According to r²SCAN+rVV10, rhombohedral Pb3Bi2Se6 [R-3m, rhombohedral] has a cell length a of 4.243 Å, a lattice parameter c of 61.27 Å, a crystallographic density D_x of 7.893 g/cc and a mean nearest-neighbour (NN) spacing of 2.979 Å.
As measured, CrB2 (P6/mmm) has a density of 5.2 g/cm³. According to DFT-r2SCAN, rhombohedral CrB2 [R-3m, rhombohedral] has a cell length a of 2.904 Å, a lattice parameter c of 19.08 Å, a crystallographic density D_x of 5.265 g/cc and a mean nearest-neighbour (NN) spacing of 1.851 Å.
According to DFT-r2SCAN, rhombohedral In3Al5P6Sb2 [R3m, rhombohedral] has a cell length a of 4.091 Å, a lattice parameter c of 81.03 Å, a crystallographic density D_x of 3.855 g/cc and a mean nearest-neighbour (NN) spacing of 2.469 Å.
At the DFT-r2SCAN level, cubic CaHe2TiF6 [Fm-3m, cubic] shows a cell length a of 8.251 Å, a crystallographic density D_x of 2.482 g/cc and a mean nearest-neighbour (NN) spacing of 2.120 Å.
According to r²SCAN+D3(BJ), triclinic SeAt [P-1, triclinic] has a cell length a of 4.669 Å, a lattice parameter b of 6.148 Å, a lattice parameter c of 6.596 Å, a crystallographic density D_x of 5.721 g/cc and a mean nearest-neighbour (NN) spacing of 2.610 Å.
According to DFT-r2SCAN, LaCo2Ga2B [P4/mmm] has a cell length a of 4.008 Å, a lattice parameter c of 5.649 Å, a crystallographic density D_x of 7.450 g/cc and a mean nearest-neighbour (NN) spacing of 2.291 Å.
At the DFT-r2SCAN level, orthorhombic AgAuSn8 [C222, orthorhombic] (+2% equibiaxial strain in (100)) shows a cell length a of 6.365 Å, a lattice parameter b of 12.39 Å, a lattice parameter c of 6.642 Å, a crystallographic density D_x of 7.951 g/cc, a mean nearest-neighbour (NN) spacing of 2.904 Å and a shortest Au nearest-neighbour distance of 2.896 Å.
According to DFT-r2SCAN, tetragonal InBN2 [P-4m2, tetragonal] (-1.5% equibiaxial strain in (110)) has a cell length a of 2.934 Å, a lattice parameter c of 4.590 Å, a crystallographic density D_x of 6.460 g/cc, a mean nearest-neighbour (NN) spacing of 1.776 Å, a shortest In nearest-neighbour distance of 2.099 Å and a largest In–ligand distance in the first coordination shell of 2.099 Å.
According to HSE06+D3, monoclinic ScBrI2 [C2/m, monoclinic] (at 1.5 GPa) has a cell length a of 12.65 Å, a lattice parameter b of 5.686 Å, a lattice parameter c of 7.855 Å, a crystallographic density D_x of 4.735 g/cc, a mean nearest-neighbour (NN) spacing of 2.742 Å and a shortest Sc nearest-neighbour distance of 2.637 Å.
At the DFT-r2SCAN level, orthorhombic Zn3SeTe2 [Pmm2, orthorhombic] shows a cell length a of 4.226 Å, a lattice parameter b of 12.68 Å, a lattice parameter c of 5.945 Å, a crystallographic density D_x of 5.529 g/cc and a mean nearest-neighbour (NN) spacing of 2.543 Å.
According to DFT-r2SCAN, HfSnO4 [Cmmm] (-0.5% biaxial strain in the (001) plane) has a cell length a of 6.735 Å, a lattice parameter b of 6.785 Å, a lattice parameter c of 3.208 Å, a crystallographic density D_x of 8.182 g/cc, a mean nearest-neighbour (NN) spacing of 2.064 Å and a shortest O nearest-neighbour distance of 2.057 Å.
According to r²SCAN+D3(BJ), trigonal GaPGeS [P3m1, trigonal] has a cell length a of 3.613 Å, a lattice parameter c of 7.727 Å, a crystallographic density D_x of 3.905 g/cc, a mean nearest-neighbour (NN) spacing of 2.332 Å and a mean interatomic distance between gallium and its 4 nearest neighbouring atoms of 2.354 Å.
According to DFT-r2SCAN, hexagonal LiSr2AgP2 [P-6m2, hexagonal] has a cell length a of 4.391 Å, a lattice parameter c of 8.198 Å, a crystallographic density D_x of 4.269 g/cc and a mean nearest-neighbour (NN) spacing of 2.773 Å.
According to DFT-r2SCAN, rhombohedral NbMoCN [R3m, rhombohedral] has a cell length a of 3.130 Å, a lattice parameter c of 15.29 Å, a crystallographic density D_x of 8.248 g/cc, a mean nearest-neighbour (NN) spacing of 2.140 Å, a shortest C nearest-neighbour distance of 2.079 Å and a largest C–ligand distance in the first coordination shell of 2.191 Å.
At the DFT-PBEsol level, rhombohedral Y2B [R-3m, rhombohedral] shows a cell length a of 3.643 Å, a lattice parameter c of 18.89 Å, a crystallographic density D_x of 4.327 g/cc and a mean nearest-neighbour (NN) spacing of 2.575 Å.
In experiments on RuAs2 (Pnnm), a = 5.428, b = 6.183, c = 2.969 Å (diffraction, on the paper's own axes). In experiments on unstrained RuAs2 (loellingite, Pnnm), the density is 8.364 g/cm³ (298 K). At the DFT-r2SCAN level, anduoite (RuAs2) (+2% strain applied along the [001] axis) shows a cell length a of 5.401 Å, a lattice parameter b of 6.200 Å, a lattice parameter c of 3.061 Å, a crystallographic density D_x of 8.130 g/cc, a mean nearest-neighbour (NN) spacing of 2.456 Å and a shortest As nearest-neighbour distance of 2.456 Å.
According to DFT-r2SCAN, orthorhombic Co4AlIn2Ge [Pmmm, orthorhombic] (+3% equibiaxial strain in (001)) has a cell length a of 3.092 Å, a lattice parameter b of 4.350 Å, a lattice parameter c of 8.277 Å, a crystallographic density D_x of 8.427 g/cc, a mean nearest-neighbour (NN) spacing of 2.546 Å and a shortest Co nearest-neighbour distance of 2.473 Å.
According to DFT-r2SCAN, tetragonal BeCu2GeSe4 [I-42m, tetragonal] has a cell length a of 5.382 Å, a lattice parameter c of 11.21 Å, a crystallographic density D_x of 5.364 g/cc, a mean nearest-neighbour (NN) spacing of 2.319 Å and a mean interatomic distance between copper and its 4 nearest neighbouring atoms of 2.382 Å.
According to DFT-r2SCAN, tetragonal MgZnO2 [P-4m2, tetragonal] (at 3 GPa) has a cell length a of 3.218 Å, a lattice parameter c of 4.468 Å, a crystallographic density D_x of 4.366 g/cc, a mean nearest-neighbour (NN) spacing of 1.953 Å, a shortest Zn nearest-neighbour distance of 1.970 Å and a largest Zn–ligand distance in the first coordination shell of 1.970 Å.
According to DFT-HSE06, monoclinic MgPb5SSe5 [P2/m, monoclinic] (+3% equibiaxial strain in (001)) has a cell length a of 7.634 Å, a lattice parameter b of 4.388 Å, a lattice parameter c of 10.14 Å, a crystallographic density D_x of 7.268 g/cc, a mean nearest-neighbour (NN) spacing of 2.927 Å and a shortest S nearest-neighbour distance of 2.917 Å.
According to DFT-r2SCAN, orthorhombic Nb2VCN2 [Amm2, orthorhombic] has a cell length a of 2.796 Å, a lattice parameter b of 2.930 Å, a lattice parameter c of 15.14 Å, a crystallographic density D_x of 7.412 g/cc, a mean nearest-neighbour (NN) spacing of 2.170 Å and a mean interatomic distance between vanadium and its 6 nearest neighbouring atoms of 2.144 Å.
At the DFT-r2SCAN level, Al5P4Sb [R3m] (-0.5% biaxial strain in the (0001) plane) shows a cell length a of 3.943 Å, a lattice parameter c of 48.88 Å, a crystallographic density D_x of 2.881 g/cc, a mean nearest-neighbour (NN) spacing of 2.391 Å, a shortest Sb nearest-neighbour distance of 2.547 Å and a largest Sb–ligand distance in the first coordination shell of 2.649 Å.
According to DFT-r2SCAN, La2Ni2AsSb [Amm2] has a cell length a of 8.434 Å, a lattice parameter b of 4.279 Å, a lattice parameter c of 7.394 Å, a crystallographic density D_x of 7.365 g/cc, a mean nearest-neighbour (NN) spacing of 2.701 Å and a mean interatomic distance between antimony and its 3 nearest neighbouring atoms of 2.468 Å.
According to DFT-r2SCAN, Pb2Cd2S3Te [Pm] (+4.5% uniaxial strain along [010]) has a cell length a of 7.320 Å, a lattice parameter b of 4.492 Å, a lattice parameter c of 7.503 Å, a crystallographic density D_x of 5.814 g/cc, a mean nearest-neighbour (NN) spacing of 2.630 Å and a shortest Pb nearest-neighbour distance of 2.765 Å.
According to DFT-r2SCAN, monoclinic Y2Cu3Zn [Cm, monoclinic] has a cell length a of 9.702 Å, a lattice parameter b of 4.306 Å, a lattice parameter c of 6.889 Å, a crystallographic density D_x of 6.649 g/cc, a mean nearest-neighbour (NN) spacing of 2.622 Å and a lattice angle β of the conventional cell of 131.1 deg.
According to DFT-r2SCAN, cubic Ti4C [Pm-3m, cubic] has a cell length a of 4.223 Å, a crystallographic density D_x of 4.486 g/cc, a mean nearest-neighbour (NN) spacing of 2.286 Å and a mean interatomic distance between carbon and its 6 nearest neighbouring atoms of 2.112 Å.
At the DFT-r2SCAN level, cubic GaAl3N4 [P-43m, cubic] (-1.5% equibiaxial strain in (111)) shows a cell length a of 4.365 Å, a crystallographic density D_x of 4.127 g/cc, a mean nearest-neighbour (NN) spacing of 1.879 Å, a shortest N nearest-neighbour distance of 1.871 Å, a largest N–ligand distance in the first coordination shell of 1.945 Å and a strain along the (111) plane normal of 0.569 %.
At the DFT-r2SCAN level, rhombohedral Pt2Au3 [R-3m, rhombohedral] (-1% equibiaxial strain in (0001)) shows a cell length a of 2.812 Å, a lattice parameter c of 35.87 Å, a crystallographic density D_x of 19.90 g/cc, a mean nearest-neighbour (NN) spacing of 2.812 Å, a shortest Au nearest-neighbour distance of 2.812 Å and a largest Au–ligand distance in the first coordination shell of 2.943 Å.
According to DFT-r2SCAN, trigonal MgCdSSe [P3m1, trigonal] (+1% equibiaxial strain in (0001)) has a cell length a of 4.230 Å, a lattice parameter c of 20.20 Å, a crystallographic density D_x of 3.943 g/cc, a mean nearest-neighbour (NN) spacing of 2.559 Å, a shortest Mg nearest-neighbour distance of 2.524 Å and a largest Mg–ligand distance in the first coordination shell of 2.588 Å.
At the DFT-r2SCAN level, orthorhombic BAl2N3 [Imm2, orthorhombic] shows a cell length a of 2.912 Å, a lattice parameter b of 8.727 Å, a lattice parameter c of 4.171 Å, a crystallographic density D_x of 3.346 g/cc, a mean nearest-neighbour (NN) spacing of 1.693 Å and a mean interatomic distance between boron and its 4 nearest neighbouring atoms of 1.647 Å.
According to DFT-r2SCAN, cubic HfAg3S4 [P-43m, cubic] has a cell length a of 6.109 Å, a crystallographic density D_x of 4.590 g/cc and a mean nearest-neighbour (NN) spacing of 2.461 Å.
According to DFT-r2SCAN, trigonal InAlSb2 [P3m1, trigonal] (+4.5% equibiaxial strain in (11-20)) has a cell length a of 4.614 Å, a lattice parameter c of 7.735 Å, a crystallographic density D_x of 4.649 g/cc, a mean nearest-neighbour (NN) spacing of 2.777 Å, a shortest Sb nearest-neighbour distance of 2.752 Å and a largest Sb–ligand distance in the first coordination shell of 2.943 Å.